Simulation summary

A (11-20)-oriented surface of wurtzite BeSe in P63mc (14.6 Å thick film) was studied in rSCAN (remark: doubtful: it includes the strain energy of another functional's geometry), where its surface formation energy equals 0.5 J m-2.

Cd2Zn8TeS5Se4 in Pm was studied in PBE (remark: doubtful: it includes the strain energy of another functional's geometry), where its E_f equals -0.7 eV/atom.

Bi2Sb2STe5 in Pm was studied in PBE+D3(BJ), where its average distance between Te and its 3 nearest neighbours equals 3.085 angstrom.

Hf2Al3NbC6 in C2 was studied in PBEsol, where its N(E) within ~0.4 eV of EF equals 0.409 states/eV per atom.

Within r2SCAN, a (100)-oriented surface of HfZrO4 in P21 (10.2 Å thick film) is found to have a calculated minimum direct band gap of 4.048 eV.

Within PBEsol, YScInN3 in I4mm is found to have a hole effective mass (harmonic mean over directions) of 0.378 m₀, an isotropic shear modulus μ (Hill approximation) of 109.1 GPa, an E_VRH of 271.7 GPa, a C11 of 345.1 GPa and a C12 of 74.72 GPa.

Within r2SCAN+rVV10, Cu5NiSn2 in Pmm2 is found to have a N(E) within ~0.4 eV of EF of 0.352 states/eV per atom.

A neutral vacant F site (Va_F) in Cu2NF in P-4m2 (supercell size: 32 atoms) was studied in PBE, where its mean outward NN displacement Δr around the defect equals -0.044 angstrom and its largest atomic shift in the host crystal equals 0.207 angstrom.

Ge replacing Al (Ge_Al) (8-fold site) in MnNi3Al4 in P4/mmm (dopant: Ge, 12.5%) was studied in PBEsol, where its N(E) within ~0.4 eV of EF equals 0.455 states/eV per atom, its spin polarisation near the Fermi level equals -13.52 %, its total spin moment per cell equals 4.054 Bohr magnetons and its largest single-site spin moment (m_max) equals 2.069 Bohr magnetons.

A neutral Rh antisite on the Pb site (Rh_Pb) (8-fold site) in Rh3Pb2Se2 in R-3m (vs. pure elements, 28 atoms/cell) was studied in MACE-MPA-0 (machine-learned potential), where its energy of formation equals 2.0 eV.

Within rev-vdW-DF2, a 2D sheet of r-BN in R3m (layer count 2) is found to have a hole effective mass (harmonic mean over directions) of 1.314 m₀.

A neutral Sb-on-Sc antisite in ScGe2SbTe5 in P3m1 (36-atom cell, from the pure elements) was studied in rev-vdW-DF2, where its energy of formation equals 2.7 eV.

A (100)-oriented surface of Nb2CN in Imm2 (9.0 Å thick film) was studied in PBE, where its N(E) within ~0.2 eV of EF equals 0.628 states/eV per atom.

N substituting for O (site 4 of 4) in MgTa2O6 in Pmn21 (1 in 24) was studied in HSE06@PBE (remark: doubtful), where its calculated largest spacing between adjacent energy levels near the Fermi level equals 2.045 eV. When undoped MgTa2O6 (P42/mnm) is measured, the band gap is 4.28 eV (absorption edge in optical transmission).

Within PBE+D3(BJ), a 2D sheet of Sb2SeTe2 in R3m (1-layer-thick film) (remark: doubtful) is found to have an electron affinity (EA) of 4.5 eV.

A neutral Zr vacancy in ZrTiN2 in P4/mmm (32-atom cell, from the pure elements) was studied in PBEsol, where its energy of formation equals 4.2 eV.